First-principles data

HSE06 run on InGaBP3 (space group P6_3mc), -3% biaxial strain in the (0001) plane, other dimensions held finished: calculated minimum direct energy gap = 0.785 eV, ΔE vs. the undeformed cell = 22.98 meV atom⁻¹, direction-averaged in-plane stress σip (positive for tension) = -6.890 GPa
SevenNet-0+D3(BJ) (machine-learned potential) run on TiAs2O6Br2 (space group P-3) finished: E_f = -1.48 eV atom⁻¹
r²SCAN run on intermetallic Sr2CdBi2 (space group Cmc2_1) (remark: without LO-TO splitting) finished: highest optical phonon frequency at Γ = 144 cm⁻¹
vdW-DF-cx run on intermetallic NbNi2 (space group Immm), +3.6% biaxial strain in the (001) plane, other dimensions held (remark: doubtful: the differences between the cells may be largely numerical noise or rounding; without LO-TO splitting) finished: highest optical phonon frequency at Γ = 216 cm⁻¹
optB88-vdW run on InAl5P3N3 (space group P3m1) (remark: doubtful: it includes the strain energy of another functional's geometry) finished: E_f = -0.71 eV atom⁻¹
GW (G0W0@HSE06) run on Al2InB2As5 (space group Cm) finished: calculated band-gap energy = 1.23 eV
r²SCAN run on nickel germanide (Ni3Ge) (space group P6_3/mmc), +1.2% uniaxial strain along [1-100] finished: average Poisson strain = -0.358 %
r²SCAN run on La2SeSPo (space group Cm) finished: total (electronic + ionic) dielectric constant = 16.3
EV93 run on magnesium gallium selenide (MgGa2Se4) (space group I-42m) finished: calculated minimum direct energy gap = 1.788 eV [experiment: MgGa2Se4 (defect chalcopyrite-like, tetragonal, I-4): band gap = 2.96 eV (powder, 300 K, UV-Vis-NIR diffuse reflectance)]
HSE12s+SOC run on W3VC2Si2 (space group P3m1) finished: calculated band-gap energy = 0.00 eV
r²SCAN run on zinc vanadium telluride (ZnV2Te4) (space group C2/m) finished: DOS near EF (about ±0.2 eV) = 0.242 states/eV per atom, electron spin polarization in an energy window around EF = 82.51 %, maximum spin magnetic moment on a single atom = 2.206 Bohr magnetons
HSE06 run on Li2MgTiSe4 (space group I-4) finished: calculated minimum direct energy gap = 3.200 eV
LDA run on intermetallic MgTiGa2 (space group P4/mmm) finished: E_f = -0.34 eV atom⁻¹
HSE06 run on LiNO2 (space group Imm2) finished: calculated minimum direct energy gap = 4.306 eV
r2SCAN+D3(BJ) run on Hg3Zn2Te5 (space group I-4m2), -2.4% uniaxial strain along [001] finished: ΔE vs. the undeformed cell = 1.614 meV atom⁻¹, uniaxial stress (tension positive) = -0.649 GPa
r2SCAN+SOC run on WC-type ZrSe finished: calculated band-gap energy = 0.00 eV
HSE06 run on CdGaSbSe (space group R3m) finished: E_f = -0.50 eV atom⁻¹
MS2 run on cadmium manganese iodide (Cd2MnI6) (space group P-31m) finished: magnetic moment = 0.56 μ_B/atom
SevenNet-0 (machine-learned potential) run on intermetallic WNi2 (space group Immm), +2% biaxial strain in the (001) plane finished: lowest zone-center optical phonon frequency (negative if imaginary) = 132.4 cm⁻¹
r2SCAN+D4 run on Ba2La4S7O (space group R3m) finished: mean electronic dielectric constant ε∞ = 4.549, long-wavelength refractive index n∞ averaged over polarisation directions = 2.133, extraordinary minus ordinary refractive index = 0.023
AM05 run on ScRhAu2 (space group P4/mmm), -3% uniaxial strain along [110] finished: mean atomic volume = 16.0 Å³ per atom
vdW-DF-cx run on GeF4 (space group I-43m), at 6 GPa finished: lowest zone-center optical phonon frequency (negative if imaginary) = 135.7 cm⁻¹
r²SCAN run on Sn3GeO8 (space group Cmmm) finished: calculated band-gap energy = 1.74 eV
PBEsol run on barium niobium oxide (BaNb2O6) (space group C2/m) finished: mean atomic volume = 15.5 Å³ per atom [experiment: BaNb2O6 (P21/c): volume = 13.86 Å³/atom (diffraction)]